Q: What does vdW-DF give for L12 Pt$_{3}$Pb?
A: The density of states N(E) averaged over approximately E$_{F}$ ± 0.2 eV is 0.334 states/eV per atom and the average Fermi velocity is 2.568 10⁵ m/s.

Task: estimate the DFT (PBE) result for Mo2AsB (P-6m2) (remark: doubtful: it includes the strain energy of another functional's geometry).
Answer: formation energy per atom -0.1 eV atom⁻¹

Task: estimate the DFT (r2SCAN) result for NbIr (P4/mmm, no. 123).
Answer: basal-plane resistivity scaling figure of merit (ρ$_{0λ}$) 5.804 10⁻¹⁶ Ω m² and ρ × λ parallel to the c axis 6.311 10⁻¹⁶ Ω m²

Task: estimate the hybrid DFT (HSE06) result for sphalerite-type cadmium telluride (+3% (001) biaxial strain, out-of-plane dimension fixed).
Answer: calculated E$_{g}$^dir 1.344 eV
When unstrained CdTe (F-43m) is measured, the band gap is 1.56 eV (0 K).

Task: estimate the DFT (PBEsol) result for bcc tungsten.
Answer: a-axis length 3.156 Å, theoretical density 19.41 g/cm^3 and mean NN distance 2.734 Å
In experiments on it, a = 3.165 Å (bcc, 298 K) and the density is 19.3 g/cm³ (cubic).

Task: estimate the DFT (PBEsol) result for hcp hafnium (P6$_{3}$/mmc, no. 194) (at a pressure of 6 GPa).
Answer: relative change in volume ΔV/V$_{0}$ -4.704 %

Q: What does DFT (LDA) give for cubic diamond (carbon)?
A: The average volume per atom is 6 Å³ per atom.
Measurements on C (Fd-3m) find a volume of 5.67 Å³/atom (diffraction).

Q: What does DFT (PBEsol) give for zinc-blende BeSe (F-43m) (-2.25% biaxial strain in the (001) plane)?
A: The electron band mass is 0.34 mₑ.

Task: estimate the DFT (PBEsol) result for alpha-alane (+2% (10-10) biaxial strain).
Answer: longitudinal sound velocity v$_{l}$ (polycrystalline) 7.923 km s⁻¹, polycrystalline shear wave velocity 5.524 km s⁻¹ and Debye temperature derived from elastic moduli 887.2 K

Q: What does DFT (PBEsol) give for NbRu$_{2}$Al (P4/mmm, no. 123) (remark: without LO-TO splitting)?
A: The highest optical phonon frequency at Γ is 373 cm⁻¹.

Q: What does MS2 give for LiYS$_{2}$ (R-3m, no. 166)?
A: The calculated energy gap is 2.2 eV.

Task: estimate the PET-OMAD-S (machine-learned potential) result for Al4As3Sb (I-42m).
Answer: polycrystalline shear modulus in the Voigt-Reuss-Hill approximation 34.72 GPa, Hill Young's modulus E$_{H}$ 87.78 GPa, elastic stiffness c11 93.21 GPa, elastic stiffness c12 46.40 GPa, elastic stiffness c13 46.63 GPa and elastic stiffness c33 92.77 GPa